DFT results

According to SevenNet-0 (machine-learned potential), CoRhAl (P3m1) has a shear modulus (Hill average) of 48.61 GPa, a Young's modulus (Hill average) of 132.8 GPa, an elastic constant C11 of 239.4 GPa, an elastic constant C12 of 143.9 GPa, an elastic constant C13 of 106.2 GPa and an elastic constant C33 of 295.0 GPa.
According to HSE06@PBE, Sb2Se3 (diantimony triselenide) (Pnma, #62) (under uniaxial strain of -1.5% in the [001] direction, other dimensions fixed) has a computed band gap of 1.11 eV. As measured, unstrained Sb2Se3 (Pnma) has a band gap of 1.15 eV.
At the PBEsol level, AgBiO3 (R-3) (-1.6% biaxial strain in the (0001) plane) (remark: doubtful) shows a density of states within about 0.2 eV of the Fermi level of 0.223 states/eV per atom.
At the PBE level, a two-dimensional structure of InBiSb4Se6Te3 shows a computed smallest direct gap of 0.943 eV.
According to MACE-MPA-0 (machine-learned potential), In3AlGaP5 (Cm, #8) has a bulk modulus of 78 GPa.
According to PET-MAD-S 1.6 (machine-learned potential), TlCdI3 (thallium cadmium triiodide) (Cmcm, #63) has an energy of formation of -0.88 eV per atom.
According to LDA, NbTi3Si2Ge2 (Pmmm, #47) (at p = 7.5 GPa) has a density of states within about 0.2 eV of the Fermi level of 0.590 states/eV per atom.
According to PBE, ScYO3 (P63/mmc, #194) (at p = 3 GPa) (remark: doubtful) has a hole mass (harmonic mean over directions) of 2.190 m_e.
At the PBEsol level, HfZr3O8 (Amm2, #38) (-2% (001) biaxial strain) shows a mean electron mass of 0.85 electron masses.
According to SevenNet-l3i5 (machine-learned potential), CoCuAl (F-43m, #216) has a volume of 14.2 Å³ per atom.
According to PBEsol, Lu2TiAlO6 (Fm-3m, #225) has a spin polarisation near the Fermi level of 50.18 % and a largest spin moment on one atom of 0.411 μB.
According to PET-MAD-S 1.6 (machine-learned potential), CsCl-type MgAg has an energy of formation of -0.22 eV per atom. In the lab, it shows a formation enthalpy of -37 kJ/mol.
At the PET-OMAD-S+D3(BJ) (machine-learned potential) level, 6H-cadmium diiodide (P-3m1, #164) (-3% (0001) biaxial strain) shows a volume of 31.2 Å³ per atom. In experiments on unstrained CdI2 (P3m1), the volume is 35.48 Å³/atom (diffraction).
At the LDA level, Ge9Sn (R3m, #160) shows a density of 5.485 g/cm³, a mean distance to the nearest neighbour of 2.451 Å, a lattice constant a of 4.043 Å, a lattice constant c of 49.56 Å and a mean distance from the Sn site to its 4 nearest neighbours of 2.564 Å.
According to PBE, alpha-quartz silicon(IV) oxide (P3121, #152) has a volume of 13.4 Å³ per atom. Measurements on it find a volume of 12.56 Å³/atom (298 K, diffraction).
According to HSE06, GaBNAs (Pmn21, #31) (fixed GaBNP cell) has a computed band gap of 1.17 eV.
According to PBE, Co2Au2In3Al3 (Pm) (+2.4% biaxial strain in the (001) plane, other dimensions held) (remark: doubtful) has a density of states within about 0.2 eV of the Fermi level of 0.362 states/eV per atom.
At the r2SCAN level, LaAgSb2 (P4/nmm) (remark: doubtful: it includes the strain energy of another functional's geometry) shows an energy of formation of -0.84 eV per atom.
At the SevenNet-l3i5 (machine-learned potential) level, BaPbAl4Te8 (P422, #89) (+3% (001) biaxial strain) shows a volume of 36.4 Å³ per atom.
According to MACE-MPA-0 (machine-learned potential), ilmenite-type magnesium titanium trioxide has an energy of formation of -3.12 eV per atom. Experiment gives it a formation enthalpy of -1572.6 kJ/mol, or -3.2598 eV/atom (trigonal, 298 K).
According to LDA, SnPtS4 (P2/m) (+2% biaxial strain in the (001) plane, other dimensions held) has a computed smallest direct gap of 1.055 eV.
At the r2SCAN level, Fe6PdNi (P4/mmm, #123) (-4.5% (001) biaxial strain) shows a density of states within about 0.2 eV of the Fermi level of 0.810 states/eV per atom, a spin polarisation near the Fermi level of -67.18 % and a largest spin moment on one atom of 2.912 μB.
According to PBE, Ba2CaTi3O9 (Amm2, #38) (-0.75% (001) biaxial strain) has a mean electron mass of 0.80 electron masses.
At the PBE level, Pb2ZrSnO6 (P4/mmm, #123) shows a mean electron mass of 0.30 electron masses.